DFT results

* KC3ON4H [C2/c]: r²SCAN volume 11.7 Å³/atom
* InKGe4Se9S [No. 5]: r2SCAN+rVV10 calculated band gap 2.07 eV
* Bi16AgLu15O48 [No. 1]: r2SCANh calculated band gap 1.77 eV
* Ni3TeO6 [R3]: HSE06 calculated band gap 3.53 eV; vs measured: optical gap 2.6 eV (roughly, the onset of strong interband transitions, at 4.2 and 300 K, from optical transmittance, on a single crystal)
* Ga3Pd2La [No. 191]: PBEsol volume 17.9 Å³/atom; vs measured: volume 18.29 Å³/atom (diffraction)
* SnPbTe3 [No. 62]: r2SCAN+rVV10 formation energy -0.27 eV/atom
* BeK2SiS4 [No. 70]: r²SCAN bulk modulus 21 GPa
* Pa2CdO6 [No. 162]: HSE06 calculated band gap 4.59 eV
* Sm2Ti2O7 [Fd-3m]: HSE06 volume 12.1 Å³/atom
* TiCu2Cs2GeO6 [No. 13]: r2SCAN+rVV10 volume 17.9 Å³/atom
* Ra3MgAu5 [Pmmn]: r²SCAN formation energy -0.70 eV/atom
* Mg2Cs2SiSe [No. 51]: HSE06 calculated band gap 1.05 eV
* hafnium zirconate [No. 12]: r²SCAN bulk modulus 190 GPa
* Al3Ga2LiO8 [No. 212], H_i defect: r2SCAN, against HSE06's band edges defect's donor level, below the conduction-band bottom 1.36 eV, defect's acceptor level, above the valence-band top 4.56 eV, defect's deepest level, from the nearer band edge 1.36 eV, formation energy of interstitial H⁺ at the valence-band top, from H2 gas -1.85 eV
* Ag8NbP7N16 [C2], (100) surface: r²SCAN ionization energy 5.22 eV
* Sm3Sb5O12 [No. 217]: r²SCAN formation energy -2.38 eV/atom
* In4HgTe3 [No. 13]: r2SCAN+rVV10 density 7.40 g/cm³, energy above competing phases 42 meV/atom, cohesive energy 2.65 eV/atom, states at Fermi level 0.31 per eV per atom
* Ti2WAl [Fm-3m]: r²SCAN bulk modulus 166 GPa
* Al3IrTa2 [No. 123]: r2SCAN, from the Fermi surface mean plasma frequency 4.40 eV
* Ga2InSb3 [No. 36]: r2SCANh calculated band gap 0.74 eV
* TaBe2 [Fd-3m]: r²SCAN formation energy -0.22 eV/atom
* disodium dimolybdate [No. 12]: an optimally tuned hybrid with spin-orbit coupling calculated band gap 6.08 eV
* GaCsSe3 [No. 148]: r2SCAN+rVV10 bulk modulus 11 GPa
* HfGa2NaSiN5 [No. 6]: r²SCAN shear modulus 83 GPa, Young's modulus 212 GPa
* NaY14Ga3S12 [Cm], (10-3) surface: r²SCAN surface energy 0.74 J/m2
* magnesium indium selenide [No. 82]: r²SCAN calculated band gap 1.89 eV
* InLi6N3 [No. 2]: r²SCAN bulk modulus 80 GPa
* ReOsAlSi2 [I4mm]: r²SCAN formation energy -0.52 eV/atom
* Cu2MgSiSe4 [Pmn21]: HSE06 net magnetic moment 0.00 μB/atom
* ZnHg4Te5 [No. 160]: r2SCAN+rVV10 elongation of the equilibrium shape 1.04, flatness of the equilibrium shape 1, share of the equilibrium shape on its main form of face 51 %, mean surface energy of the equilibrium shape 0.27 J/m², formation energy of a 5 nm particle -0.146 eV per atom, sphericity of the equilibrium shape 0.90
* Ti8LaCa6LiO24 [No. 6]: r²SCAN energy above competing phases 11 meV/atom
* Mg2SeS [No. 115]: DD-RSH-CAM with spin-orbit coupling calculated band gap 4.68 eV